Simulation summary

HSE gives the (001) surface plane of V$_3$WCr (C2/m) (17.5 Å thick) a work function of 3.72 eV.
r2SCAN+rVV10 gives the (100) surface plane of V$_7$Cr (I4/mmm) (8.3 Å thick) a work function of 4.97 eV.
GGA-PBEsol predicts that the (11-20) surface plane of Au$_2$AgCuIn (R3m) (8.9 Å thick) has a work function of 4.42 eV.
HSE gives the (100) surface plane of Au$_3$AgIn$_5$ (I-4m2) (6.9 Å thick) a work function of 4.18 eV.
HSE gives the (111) surface of Sc6Sn2N (Fm-3m) (5.1 Å film) a work function of 4.01 eV.
As measured, PtTe2 (1T, P-3m1) has a work function of 4.65 eV (single crystal, (001) face, ultraviolet photoelectron spectroscopy). GAM gives a free-standing 2D crystal of PtTe$_2$ (C2/m) (2-layer stack) a work function of 4.29 eV.
r2SCAN+SOC gives the (001) surface plane of ZrAg$_4$ (Immm) (7.3 Å thick) a work function of 3.37 eV.
GGA-PBEsol gives the (100) surface of Ta2Mo9 (P-1) (15.5 Å film) a work function of 4.17 eV.
r2SCAN+SOC gives the (10-10) surface plane of ScTiIr (P-62m) (9.4 Å thick) a work function of 3.41 eV.
SCAN+rVV10 gives the (101) surface plane of Ca$_5$RhPd$_4$ (P4/mmm) (10.3 Å thick) a work function of 2.90 eV.
GGA-PBEsol predicts that the (010) surface plane of Ca$_3$Zn$_4$ (Immm) (11.1 Å thick) has a work function of 3.21 eV.
r2SCAN+SOC gives the (110) surface plane of NbAu$_2$Zn$_3$ (P4/mmm) (8.1 Å thick) a work function of 4.49 eV.
HSE gives the (10-10) surface plane of Mg$_5$Bi (P-62m) (9.6 Å thick) a work function of 3.46 eV.
HSE predicts that the (110) surface plane of Y$_5$Ir$_4$Ni (P4/mmm) (7.1 Å thick) has a work function of 3.70 eV.
GGA-PBEsol predicts that the (110) surface of Pd4In3Al (P4/mmm) (4.4 Å film) has a work function of 4.57 eV.
r²SCAN gives the (10-10) surface of Mg3PtGa3Ge2 (P-62m) (5.8 Å film) a work function of 4.21 eV.